DFT results

Formula; Symmetry; Case; Theory; Remark; Ionization potential [eV]; lab value
Sn₂SiGe₃(010) slab; Cm; hydrogen-terminated film, 6.3 Å thick; PBEsol+D3(BJ); -; 4.62; -
SnGeO₄(001) slab; P2₁/c; film 4.9 angstroms in thickness; PBE+D3(BJ); -; 7.34; -
TiGeO₄(100) slab; Cmmm; film 6.4 angstroms in thickness; GGA-PBEsol; -; 7.81; -
ferroelectric NaNO₂(100) slab; -; film 3.5 angstroms in thickness; r²SCAN; -; 6.07; -
PbSnO₂; P4/nmm; ultrathin sheet, 2 layers thick; r²SCAN+rVV10; -; 3.47; -
Hg₂SeTe(110) slab; Pmc2₁; film 7.7 angstroms in thickness; PBE+D4; -; 5.03; -
CdHgTe₂(100) slab; Pmn2₁; film 4.6 angstroms in thickness; GGA-PBEsol; -; 5.37; -
Al₂NP(11-20) slab; R3m; film 7.0 angstroms in thickness; HSE06; -; 5.79; -
Ge-I(111) slab; -; hydrogen-terminated film, 16.4 Å thick; GGA-PBEsol; -; 4.35; -
Cs₂O(11-20) slab; R-3m; film 10.7 angstroms in thickness; HSE06; -; 2.71; -
ZrO₂; -; thin (100)-oriented layer, roughly 8 Å in thickness, outermost O sites occupied by Se; GGA-PBEsol; -; 6.41; -
wurtzite GaP(10-10) slab; P6₃mc; film 6.7 angstroms in thickness; revPBE; -; 5.33; GaP (F-43m): ionisation energy 6.05 eV
CdCl₂(001) slab; Pnnm; film 5.8 angstroms in thickness; LDA; -; 7.51; -
In₂SeS(100) slab; Pmn2₁; film 8.2 angstroms in thickness; PBE0@PBE; -; 6.74; -
MoSSe; P-3m1; ultrathin sheet, 3 layers thick; rVV10; doubtful; 4.70; -
zinc-blende InP(110) slab; -; film 6.3 angstroms in thickness; r²SCAN; -; 5.43; ionisation energy 5.69 eV ((110) face, photothreshold)
alpha-PtO₂; P-3m1; ultrathin sheet, 2 layers thick; PBE+D3(BJ); -; 6.92; -
ZnTe; F-43m; (110) surface, 6.5 Å film; HSE06@PBE; -; 5.77; ionisation energy 5.75 eV ((110) face)
Nb2O5; Pmmn; (010) surface, 19.3 Å film; BLYP; -; 5.64; Nb2O5 (phase not stated): ionisation energy 7.79 eV
InGaAsSb(11-20) slab; P3m1; film 8.6 angstroms in thickness; GGA-PBEsol; -; 4.88; -
InAlN₂(11-20) slab; P3m1; film 6.6 angstroms in thickness; HSE06@PBE; -; 6.20; -
GaTe; -; sheet; GGA-PBE; -; 5.30; -
ZrGeO₄(010) slab; Cmmm; film 6.7 angstroms in thickness; GGA-PBEsol; -; 7.52; -
Hf₃Zr₂S₁₀; C2/m; ultrathin sheet, thickness 1 layer; PBE+D3(BJ); -; 6.37; -